Calculated properties

rVV10 gives Sc replacing Mo (ScMo) (site 1 of 2) in tungsten molybdenum sulfide WMoS4 in Cm (1 out of 6) a computed largest energy gap near the Fermi level of 0.208 eV and a computed energy gap between occupied and unoccupied states of 0.000 eV. Measurements on undoped WMoS4 (alloy, P63/mmc) find a band gap of 1.4 eV (photoluminescence at ambient conditions).

MS-B86bl gives Cl replacing O (ClO) (site 4 of 4) in SnHf2GeO8 in Cmm2 (1 out of 32) a computed largest energy gap near the Fermi level of 2.697 eV and a computed energy gap between occupied and unoccupied states of 0.000 eV.

DD-r2SCANH predicts that the magnesium beryllium cadmium sulfide Mg2BeCdS4 in R3m has a computed largest energy gap near the Fermi level of 4.055 eV and a computed energy gap between occupied and unoccupied states of 4.055 eV.

HSE06+D3(BJ) predicts that the hafnium zirconium titanium sulfide Hf2ZrTiS8 in P3m1 has a computed largest energy gap near the Fermi level of 1.246 eV and a computed energy gap between occupied and unoccupied states of 1.246 eV.

DSH gives Zn3Ta2O8 in C2/c a computed largest energy gap near the Fermi level of 6.662 eV and a computed energy gap between occupied and unoccupied states of 6.662 eV. In experiments on it, the band gap is 4.5 eV (powder, UV-Vis diffuse reflectance).

DD-r2SCANH predicts that YCd2BiO6 in R3 (remark: doubtful) has a computed largest energy gap near the Fermi level of 3.300 eV.

DFT-LDA predicts that P replacing N (PN) (site 3 of 3) in scandium indium aluminum nitride Sc3In2AlN6 in P-3m1 (1 out of 18) has a computed largest energy gap near the Fermi level of 0.885 eV and a computed energy gap between occupied and unoccupied states of 0.885 eV.

r2SCAN+rVV10 predicts that a neutral Se monovacancy (VSe) (site 1 of 2) in ZrSe2Br2 in P-1 (supercell of 30 atoms) has a computed largest energy gap near the Fermi level of 1.487 eV and a computed energy gap between occupied and unoccupied states of 1.487 eV.

HSE06 hybrid DFT gives RbHg2InTe4 in I222 a computed largest energy gap near the Fermi level of 2.023 eV and a computed energy gap between occupied and unoccupied states of 2.023 eV.

HSE06 hybrid DFT predicts that Sn3HfS7Se in R3m has a computed largest energy gap near the Fermi level of 1.458 eV and a computed energy gap between occupied and unoccupied states of 1.458 eV.

DFT (PBEsol) gives Al5In2As6Sb in Cm a computed largest energy gap near the Fermi level of 0.857 eV and a computed energy gap between occupied and unoccupied states of 0.857 eV.

M05-2X predicts that In2ZrF6 in P-3m1 has a computed largest energy gap near the Fermi level of 5.802 eV and a computed energy gap between occupied and unoccupied states of 5.802 eV.

r2SCAN+D3(BJ)-ATM gives Br replacing O (BrO) (site 2 of 5) in lithium molybdenum oxide Li4MoO5 in P-1 (1 out of 20) a computed largest energy gap near the Fermi level of 2.165 eV and a computed energy gap between occupied and unoccupied states of 0.921 eV.

HSE06 hybrid DFT gives Ag replacing Hg (AgHg) (next to 1 Se and 3 Te) in Hg2Cd4Se3Te3 in P3m1 (1 out of 6) a computed largest energy gap near the Fermi level of 0.384 eV and a computed energy gap between occupied and unoccupied states of 0.000 eV.

r2SCAN meta-GGA gives Mn substituting for Li (site 2 of 2) in Li6CoO4 in P42/nmc (4.17% Mn) a computed largest energy gap near the Fermi level of 0.687 eV and a computed energy gap between occupied and unoccupied states of 0.462 eV.

HSE06 hybrid DFT gives the rubidium silver iodide RbAgI2 in I-4m2 a computed largest energy gap near the Fermi level of 3.264 eV and a computed energy gap between occupied and unoccupied states of 3.264 eV.

r2SCAN+rVV10 gives a neutral Br monovacancy (VBr) (site 1 of 2) in TaInOBr4 in P1 (supercell of 28 atoms) a computed largest energy gap near the Fermi level of 1.257 eV and a computed energy gap between occupied and unoccupied states of 0.000 eV.

HSE06 hybrid DFT gives the calcium scandium gold selenide CaScAuSe3 in P21/m a computed largest energy gap near the Fermi level of 0.519 eV and a computed energy gap between occupied and unoccupied states of 0.519 eV.

LAK gives In substituting for Mg in Li2Mg2BiAs in P-4m2 (1 in 8) a computed largest energy gap near the Fermi level of 0.396 eV and a computed energy gap between occupied and unoccupied states of 0.000 eV.

PBE0-1/3 predicts that S replacing F (SF) in elpasolite CuKCs2F6 (1 out of 24) (remark: doubtful: the run may have ended in a false, metastable or unconverged electronic or spin state) has a computed largest energy gap near the Fermi level of 2.164 eV and a computed energy gap between occupied and unoccupied states of 0.000 eV.

HSE06 hybrid DFT predicts that P replacing Se (PSe) in YNaSSe in R3m (1 out of 7) has a computed largest energy gap near the Fermi level of 1.786 eV, a computed energy gap between occupied and unoccupied states of 0.560 eV, a total magnetic moment per cell of 1 μ_B and a largest local magnetic moment (spin contribution) of 0.300 μ_B.

optPBE-vdW gives Zn7S5SeTe in R3m a computed largest energy gap near the Fermi level of 0.238 eV and a computed energy gap between occupied and unoccupied states of 0.238 eV.

PBE0-1/3 gives the strontium ruthenium gallium oxide Sr4RuGaO8 in Cmmm (remark: not the ground state) a computed largest energy gap near the Fermi level of 3.892 eV, a computed energy gap between occupied and unoccupied states of 3.892 eV and a largest local magnetic moment (spin contribution) of 1.873 μ_B.

HSE06 hybrid DFT gives Sn replacing Nb (SnNb) in lithium niobite (LiNbO2) (1 out of 8) a computed largest energy gap near the Fermi level of 1.390 eV, a total magnetic moment per cell of 1 μ_B and a largest local magnetic moment (spin contribution) of 0.133 μ_B.